Simulation summary

[optB88-vdW+U] MgZnGe2O6 (R3): calculated lowest direct band-gap energy E_dir = 3.423 eV
[DFT (PBE)] Zr3Si3N8 (R3, no. 146), uniaxial [0001] strain of +1.6%, laterally clamped: calculated lowest direct band-gap energy E_dir = 2.418 eV
[HSE06@PBE] ordered In0.5Ga0.5N (Pmc2_1, no. 26), -0.5% uniaxial deformation along [001]: calculated lowest direct band-gap energy E_dir = 1.435 eV; vs measured: In0.5Ga0.5N (alloy, wurtzite, P63mc): band gap = 1.75 eV (film, 295 K, optical absorption)
[HSE03] LuInGa2O6 (R3, no. 146): calculated lowest direct band-gap energy E_dir = 3.696 eV